DFT results

I1 P1 Zr1 in Pmmn / r2SCAN+D4 / electron effective mass: 0.76 m_e
C1 K2 Mo1 O6 in C2 / DFT (r2SCAN) / density: 2.51 g/cm³ / cohesive energy: 5.17 eV/atom
Nb1 O15 P5 in P1 / DFT (r2SCAN) / static dielectric constant: 8.3
B1 F7 Sn2 in P31m / rev-vdW-DF2 / volume: 15.6 Å³/atom [measured: B1 F7 Sn2 (P21/c): volume 16.80 Å³/atom (diffraction)]